Calculated properties

Task: estimate the HSE06@PBE result for monoclinic GaAl2InPAs3 (space group Pm).
Answer: computed smallest direct gap 1.826 eV

Q: What does rev-vdW-DF2 give for trigonal GeSc4Te7 (space group P-3m1)?
A: The computed smallest direct gap is 1.053 eV.

Q: What does GGA-PBE give for InGaN2 (space group R3m) (remark: doubtful: the gap is so narrow that the bands may be crossed or inverted)?
A: The computed smallest direct gap is 0.023 eV.
In experiments on In0.5Ga0.5N (alloy, wurtzite, P63mc), the band gap is 1.75 eV (film, 295 K, optical absorption).

Task: estimate the HSE result for an isolated sheet of MoS2 (at the lattice parameters of MoSe2).
Answer: computed smallest direct gap 1.654 eV

Task: estimate the LAK result for a sheet of MoSeTe (+1% biaxial strain in its plane).
Answer: computed smallest direct gap 1.206 eV

Q: What does HSE06@PBE give for monoclinic GeSi2O6 (space group C2) ([001] axis strained uniaxially by -0.8%)?
A: The computed smallest direct gap is 6.691 eV.

Task: estimate the HSE06@PBE result for tetragonal SnSiC2 (space group P-4m2) ((100) biaxial strain, ε = -1%).
Answer: computed smallest direct gap 2.817 eV

Task: estimate the PBEsol0 result for rock-salt BaTe (space group Fm-3m).
Answer: computed smallest direct gap 3.191 eV